Measurements on ZnTe (P63mc) find a volume of 27.59 Å³/atom (diffraction). According to PET-MAD-S 1.6 (machine-learned potential), wurtzite ZnTe has a volume of 28.5 Å³ per atom.
At the r²SCAN level, Ni6SbAs in Cmmm shows a volume of 11.9 Å³ per atom.
At the SOGGA level, NbAlO4 in P2/c shows a volume of 10.0 Å³ per atom.
At the PET-OMat-S (machine-learned potential) level, RhIrNiW in I-4m2 shows a volume of 13.8 Å³ per atom.
According to r²SCAN+rVV10, GeBi2Se4 in R-3m has a volume of 27.0 Å³ per atom.
At the WC level, AlB3N4 in P-4m2 (uniaxial strain ε = +1.5% along [110]) shows a volume of 7.0 Å³ per atom.
Experimentally, AuCaSb (P63/mmc) has a volume of 23.85 Å³/atom (diffraction). According to AM05, AuCaSb in Amm2 has a volume of 25.4 Å³ per atom.
At the r²SCAN level, Ni6ZrP4 in P-6m2 shows a volume of 11.9 Å³ per atom.